DFT results

Calculations on orthorhombic ordered Sc$_{0.25}$In$_{0.25}$Al$_{0.5}$N (space group Cmmm, orthorhombic) with MACE-MPA-0 (machine-learned potential) yield a volume of 10.6 Å³/atom.
With DFT (PBEsol), we obtain for rhombohedral KPF$_{6}$ (space group R$\bar{3}$, rhombohedral) (+3.6% [0001]/[11$\bar{2}$0] shear strain) an electron effective mass of 0.62 m_e.
Calculations on tetragonal InPd$_{6}$V (space group P4/mmm, tetragonal) with HSE06 hybrid DFT (remark: without LO-TO splitting) yield a highest zone-center phonon of 218 cm-1.
With EAM (force field), we obtain for D019 MoCo3 (space group P63/mmc) (-0.5% biaxial strain in the (0001) plane) an energy relative to the unstrained cell of 0.639 meV/atom and a mean in-plane stress, positive in tension of -1.676 GPa.
With HSE06 hybrid DFT, we obtain for rhombohedral AgBC$_{4}$PN$_{3}$ (space group R3m, rhombohedral) (remark: doubtful) a hole mass (harmonic mean over directions) of 2.607 m_e.
With WC, we obtain for cubic PdCs$_{2}$H$_{6}$ (space group Fm$\bar{3}$m, cubic) a Poisson's ratio (Hill average) of 0.308, a longitudinal speed of sound in a polycrystal of 2.428 km/s, a transverse speed of sound in a polycrystal of 1.278 km/s and an elastic Debye temperature of 158.2 K.
With r2SCAN meta-GGA, we obtain for rhombohedral MoLi$_{3}$O$_{3}$H$_{3}$ (space group R3, rhombohedral) a volume of 9.9 Å³/atom.
With PET-OMat-S (machine-learned potential), we obtain for rhombohedral In$_{5}$Ga$_{2}$As$_{2}$Sb$_{5}$ (space group R3m, rhombohedral) a lowest optical phonon at the zone centre (negative if imaginary) of 20.49 cm⁻¹.
In experiments on C10H16N2O2 (P-1), a = 5.706, b = 6.76, c = 7.077 Å (single crystal, 150 K, single-crystal X-ray diffraction, on the paper's own axes). With HSE06+D3, we obtain for triclinic C$_{10}$H$_{16}$N$_{2}$O$_{2}$ (space group P$\bar{1}$, triclinic) (1 GPa) a lattice constant a of 5.389 Å, a lattice constant b of 6.635 Å, a lattice constant c of 7.000 Å, a density of 1.426 g/cm³ and a mean distance to the nearest neighbour of 1.087 Å.
With PET-MAD-S 1.6 (machine-learned potential), we obtain for tetragonal AlB$_{4}$N$_{5}$ (space group I$\bar{4}$, tetragonal) a formation energy of -1.24 eV/atom.
Calculations on trigonal ordered In$_{0.75}$Al$_{0.25}$P$_{0.75}$As$_{0.25}$ (space group P3m1, trigonal) (biaxially strained by -0.75% in the (0001) plane) with GFN1-xTB (tight binding) yield an energy relative to the unstrained cell of 1.035 meV/atom and a mean in-plane stress, positive in tension of -0.884 GPa.
As measured, MoSe2 (phase not stated) has a hole mass of 0.67 m_e (monolayer, spin-resolved, lighter of two spin-split valence bands). With r²SCAN+D3(BJ), we obtain for hexagonal MoSe$_{2}$ (space group P$\bar{6}$m2, hexagonal) a hole mass (harmonic mean over directions) of 1.192 m_e and a median energy of the optical transitions of 3.864 eV.
Calculations on tetragonal BiCu$_{2}$Sr$_{2}$Sb (space group P$\bar{4}$m2, tetragonal) with DFT (PBEsol) yield an elastic constant C33 of 109.7 GPa, an elastic constant C44 of 10.01 GPa, a Poisson's ratio (Hill average) of 0.327, a longitudinal speed of sound in a polycrystal of 3.340 km/s, a transverse speed of sound in a polycrystal of 1.692 km/s and an elastic Debye temperature of 191.7 K.
With DFT (PBEsol), we obtain for trigonal AlFe$_{2}$ (space group P$\bar{3}$m1, trigonal) a longitudinal speed of sound in a polycrystal of 6.564 km/s, a transverse speed of sound in a polycrystal of 3.564 km/s and an elastic Debye temperature of 520.2 K.
Calculations on monoclinic Ag$_{16}$RuCo (space group C2/m, monoclinic) with MACE-MPA-0 (machine-learned potential) (remark: without LO-TO splitting) yield a highest zone-center phonon of 160 cm-1.
With PET-OMat-S (machine-learned potential), we obtain for Ca2Cu3AlGa4 (space group P-4m2) a lowest optical phonon at the zone centre (negative if imaginary) of 63.89 cm⁻¹.
Calculations on In5GaP3Sb3 (space group Pmm2) with r2SCAN meta-GGA (remark: doubtful) yield an extinction coefficient at 589 nm of 0.846.
With DFT-LDA, we obtain for tetragonal Al$_{2}$AgSe$_{4}$ (space group P$\bar{4}$2m, tetragonal) an elastic constant C33 of 61.50 GPa, an elastic constant C44 of 16.72 GPa, a Poisson's ratio (Hill average) of 0.347, a longitudinal speed of sound in a polycrystal of 3.671 km/s, a transverse speed of sound in a polycrystal of 1.777 km/s and an elastic Debye temperature of 206.7 K.
Calculations on rhombohedral Sc$_{4}$CdSb$_{4}$Se (space group R3m, rhombohedral) (cell parameters taken from CdAl$_{4}$Sb$_{4}$Se) with HSE06 hybrid DFT yield a calculated smallest direct gap of 1.493 eV.
With GFN1-xTB (tight binding), we obtain for ZrTi2VC4 (space group C2/m) a volume of 9.8 Å³/atom.
Measurements on KTaO3 (Pm-3m) find a Debye temperature of 594 K (cubic perovskite, from elastic constants). Calculations on KTaO3 (space group Pm-3m) with PET-OMat-S (machine-learned potential) yield a longitudinal speed of sound in a polycrystal of 7.116 km/s, a transverse speed of sound in a polycrystal of 4.207 km/s and an elastic Debye temperature of 589.2 K.
Calculations on monoclinic As$_{4}$Se$_{2}$S$_{3}$ (space group C2/c, monoclinic) (-3.6% [100] uniaxial strain, lateral dimensions fixed) with PET-MAD-S 1.6+D3(BJ) (machine-learned potential) yield an energy relative to the unstrained cell of 6.444 meV/atom and a uniaxial stress, positive in tension of -2.418 GPa.
With revTPSS, we obtain for hexagonal SiP$_{2}$O$_{7}$ (space group P6$_{3}$/m, hexagonal) (biaxially strained by -1% in the (0001) plane) a hole mass (harmonic mean over directions) of 1.879 m_e, an energy relative to the unstrained cell of 1.525 meV/atom and a mean in-plane stress, positive in tension of -1.474 GPa.
Calculations on orthorhombic In$_{3}$Rh$_{4}$Sc (space group Pmmm, orthorhombic) with MS-PBEl yield a volume of 16.4 Å³/atom.
Calculations on Tl2VSCl5 (space group I4mm) (+1% biaxial strain in the (001) plane) with PET-OMat-S (machine-learned potential) yield a volume of 27.7 Å³/atom.
Calculations on monoclinic C$_{4}$H$_{7}$BrINSe$_{2}$ (space group Cc, monoclinic) with HSE06 hybrid DFT yield an electron effective mass of 3.70 m_e.
With r²SCAN+rVV10, we obtain for monoclinic TeAsBr (space group C2/m, monoclinic) a formation energy of -0.33 eV/atom.
With MACE-MPA-0 (machine-learned potential), we obtain for tetragonal FeIrScB$_{2}$ (space group I$\bar{4}$m2, tetragonal) a bulk modulus of 175 GPa.
Calculations on rhombohedral ordered ScSb$_{0.5}$As$_{0.5}$ (space group R$\bar{3}$m, rhombohedral) with MACE-MPA-0 (machine-learned potential) yield a shear modulus (Hill average) of 44.13 GPa, a Young's modulus (Hill average) of 110.1 GPa, an elastic constant C11 of 123.6 GPa, an elastic constant C12 of 36.86 GPa, an elastic constant C13 of 53.57 GPa and an elastic constant C33 of 119.0 GPa.
Calculations on tetragonal ordered AgAl$_{0.5}$Ga$_{0.5}$Te$_{2}$ (space group I$\bar{4}$, tetragonal) with r2SCAN meta-GGA yield an electron effective mass of 0.11 m_e.
With DFT (PBEsol), we obtain for PbAg2GeO4 (space group I222) an electron effective mass of 0.74 m_e.
Calculations on orthorhombic ordered Cs$_{2}$AuAs$_{0.5}$P$_{0.5}$ (space group Amm2, orthorhombic) with r2SCAN meta-GGA yield an electron effective mass of 0.42 m_e.